## α-quartz GeO2
DFT (PBEsol) results
volume: 13.6 Å³ per atom
observed: volume = 13.54 Å³/atom (298 K, diffraction)

## Sr3Ru2SnO9 in Cmmm, -0.75% isotropic strain within the (001) plane
DFT (PBE) results
longest distance from Sn to its first shell of neighbours: 2.037 Å
strain normal to the (001) plane: 0.399 %

## GeBi2Te4 in R3m, -1.5% biaxial strain in the (0001) plane
GFN1-xTB (tight binding) results
volume: 28.2 Å³ per atom
observed: unstrained GeBi2Te4 (R-3m): volume = 29.61 Å³/atom (diffraction)

## β-SnSe, +1.6% isotropic strain within the (010) plane
r2SCAN+rVV10 results
energy relative to the unstrained cell: 5.077 meV/atom
mean in-plane stress, positive in tension: 1.889 GPa

## PdTe2 in P-3m1, +2% uniaxial strain along [1-100], other dimensions held
DFT (PBEsol) results
mean distance to the nearest neighbour: 2.705 Å
shortest distance from Pd to its first shell of neighbours: 2.705 Å
longest distance from Pd to its first shell of neighbours: 2.711 Å

## MgSn2GeO4 in Cm
rev-vdW-DF2 results
lattice constant a: 4.823 Å
lattice constant b: 4.492 Å
lattice constant c: 11.45 Å
density: 5.415 g/cm³
mean distance to the nearest neighbour: 2.026 Å
β of the conventional cell: 99.94 °

## Al6P3As2Sb in P3m1
rSCAN results
hole mass (harmonic mean over directions): 0.293 m_e

## CdHgBe2S4 in P3m1
HSE06 hybrid DFT results
calculated band gap: 1.89 eV

## HfZrGe2O8 in Amm2
DFT (PBEsol) results
calculated band gap: 1.06 eV

## TiSnS4 in Pc
SevenNet-l3i5 (machine-learned potential) results
bulk modulus: 54 GPa

## LaZn2 in P6/mmm, P = 1 GPa
PW91 results
density of states within about 0.2 eV of the Fermi level: 0.788 states/eV per atom
mean Fermi velocity: 4.183 10⁵ m/s

## Sr2LuNi3O7 in Pmm2
PBE+U results
formation energy: -2.25 eV per atom

## ordered In0.5Ga0.5Te in I4/mcm, +3.6% isotropic strain within the (001) plane
DFT (PBE) results
energy relative to the unstrained cell: 8.189 meV/atom
mean in-plane stress, positive in tension: 1.205 GPa

## SnGe3Si2N8 in Pm, -1.5% strain applied along the [100] axis
TPSS results
electron effective mass: 0.31 electron masses

## ScGaZnO4 in R3m, on the lattice of InGaZnO4
DFT (PBE) results
lowest optical phonon at the zone centre (negative if imaginary): 99.16 cm⁻¹

## TaW4 in C2/m, +1.2% isotropic strain within the (001) plane
DFT (PBE) results
volume: 16.6 Å³ per atom

## LiCuIn2Te4 in I-4, +1% isotropic strain within the (001) plane
PET-MAD-S 1.6 (machine-learned potential) results
energy relative to the unstrained cell: 0.756 meV/atom
mean in-plane stress, positive in tension: 0.382 GPa

## delafossite AuAlO2 in R-3m
r2SCAN meta-GGA results
hole mass (harmonic mean over directions): 0.434 m_e

## CuRh2Se4 in Fd-3m, +1.6% (001) biaxial strain, out-of-plane dimension fixed
r2SCAN meta-GGA results
density of states within about 0.4 eV of the Fermi level: 0.468 states/eV per atom
energy relative to the unstrained cell: 6.506 meV/atom
mean in-plane stress, positive in tension: 3.282 GPa

## K2SeBr6 in Fm-3m, -0.5% biaxial strain in the (001) plane
PET-OMAD-S (machine-learned potential) results
energy relative to the unstrained cell: 0.107 meV/atom
mean in-plane stress, positive in tension: -0.110 GPa

## LiRuZn2 in Fm-3m
DFT (PBEsol) results
calculated band gap: 0.00 eV

## Rb2AgInBr6 in Fm-3m, +2.4% isotropic strain within the (001) plane
PET-OMat-S (machine-learned potential) results
volume: 35.4 Å³ per atom

## Cs2LiAlI6 in P4/mmm
MACE-MPA-0 (machine-learned potential) results
elastic constant C44: 5.68 GPa

## GdIn3Ga6Al in R-3c
PBE+U results
largest spin moment on one atom: 6.950 μB